Crystal; Space group; Method; Result; expt.
Fe₂Te; P3̄m1, #164; r2SCAN+rVV10; site moments (Te) 0.04 μB; -
tetrataenite (NiFe); -; DFT (r2SCAN); "site moments (Fe) 2.95 μB; site moments (Ni) 0.76 μB"; Fe0.5Ni0.5 (alloy, Fm-3m): ordered moment 2.6 μB (for Fe, neutron diffraction and magnetometry), ordered moment 0.67 μB (for Ni, neutron diffraction and magnetometry)
cobalt; Fm3̄m, #225; DFT (r2SCAN); site moments (Co) 1.95 μB; Co (cubic close-packed (fcc), nanocrystalline, Fm-3m): ordered moment 1.8 μB (film, 21.6 nm, for Co, 300 K, SQUID magnetometry)
Pu₂NBr₃; C2/m, #12; r2SCAN+rVV10; site moments (N) -0.19 μB; -
Fe2AlO4 spinel; Fd-3m; DFT (r2SCAN); "site moments (Fe) 3.75 μB; site moments (O) 0.22 μB"; -
FeB-type CuEu; -; DFT (r2SCAN); site moments (Eu) 6.86 μB; -
MnSbSe₄; P2/m, #10; r2SCAN+rVV10; site moments (Mn) 3.31 μB; -
Ba2NiPt; R3m; r2SCAN+rVV10; "site moments (Ni) 0.41 μB; site moments (Pt) 0.10 μB"; -
rutile VO2; P42/mnm; DFT (r2SCAN); "site moments (V) 0.89 μB; site moments (O) -0.08 μB"; -
MnF₅; Pnma, #62; r2SCAN+rVV10; site moments (Mn) 1.66 μB; -